Computed values

With PET-OMat-S (machine-learned potential), we obtain for In2GaSb3 [I-4m2] a cell volume per atom of 34 Å^3/atom.
With r2SCAN, we obtain for Zr3Ti3Ga2P [P-62m, hexagonal] an intrinsic resistivity at 300 K of 39 μΩ cm.
Calculations on ZrNb2W [P4/mmm, tetragonal] with r2SCAN yield a cell volume per atom of 19 Å^3/atom.
Calculations on GeTe2 [P42/mnm, tetragonal] with PBEsol yield a DOS within ~0.2 eV of EF of 0.816 states/eV per atom.
With PET-MAD-S 1.6+D3(BJ) (machine-learned potential), we obtain for PCl3 [P63, hexagonal] (remark: without LO-TO splitting) a top zone-centre optical mode of 509 cm⁻¹.
Calculations on SbTaO4 [Cmc21, orthorhombic] with r2SCAN yield a theoretical direct gap Eg,dir of 3.318 eV. Measurements on SbTaO4 (Pna21) find a band gap of 3.7 eV (powder, diffuse reflectance).
Calculations on KRbRuS2Cl4 [I-4m2, tetragonal] with B3LYP yield a theoretical direct gap Eg,dir of 1.812 eV.
Calculations on HfRu2B2 [I4/mmm, tetragonal] (8 GPa) with r2SCAN-L yield a DOS within ~0.2 eV of EF of 0.602 states/eV per atom.
With HSE06, we obtain for InGa3PSb3 [Pmm2, orthorhombic] a cell volume per atom of 28 Å^3/atom.
Calculations on RuCoPbO6 [P312, trigonal] with MACE-MPA-0 (machine-learned potential) yield a bulk modulus of 72 GPa.
Calculations on SrLaAg2Si2 [P-3m1] with HSE06 yield a formation energy from the elements of -0.5 eV atom⁻¹.
Calculations on CaGeAs2 [I-42d] with PBEsol yield a cell volume per atom of 25 Å^3/atom.
Calculations on Au2CrO2 [P-3m1, trigonal] (biaxial ε∥ = +0.5%, (0001) plane) with HSE06 yield a cell volume per atom of 13 Å^3/atom.
Calculations on GaAlBAs3 [P3m1, trigonal] with r2SCAN yield a directional harmonic mean hole mass ⟨1/mh*⟩⁻¹ of 0.171 mₑ.
With PBEsol, we obtain for Pd2InF8 [C2/m, monoclinic] a DOS within ~0.4 eV of EF of 0.263 states/eV per atom, a G_Hill of 17.66 GPa, an E_VRH of 46.09 GPa, an isotropic Poisson ratio (VRH) of 0.305, a polycrystalline longitudinal sound velocity of 3.477 km s⁻¹ and a shear sound speed (polycrystalline) of 1.841 km s⁻¹.
With PBEsol, we obtain for Al6As5Sb [C222, orthorhombic] (3 GPa) (remark: without LO-TO splitting) a top zone-centre optical mode of 389 cm⁻¹.